Computed values

- SnGePb (Imm2): PET-OMat-S (machine-learned potential) volume per atom 34.5 A^3/atom
- CdNiCs₆O₂ (P6̄m2, No. 187), -0.5% equibiaxial strain in (101̄0): MACE-MPA-0 (machine-learned potential) volume per atom 48.9 A^3/atom
- orthorhombic PtSi, [100] axis strained uniaxially by +1%: PET-OMAD-S (machine-learned potential) volume per atom 14.9 A^3/atom; vs measured: unstrained PtSi (Pnma): volume 14.95 Å³/atom (diffraction)
- FeCo2Pt (Pmm2), +0.8% uniaxial strain along [010]: PBEsol volume per atom 12.0 A^3/atom
- AlBN2 (R3m): PBEsol volume per atom 8.2 A^3/atom
- HfSrSb₂Te₂ (P4mm, No. 99): WC volume per atom 27.6 A^3/atom
- YLaNa₂O₄ (C2/m, No. 12): PBE volume per atom 15.4 A^3/atom
- GaInNAs (Cm, No. 8): PBE volume per atom 19.4 A^3/atom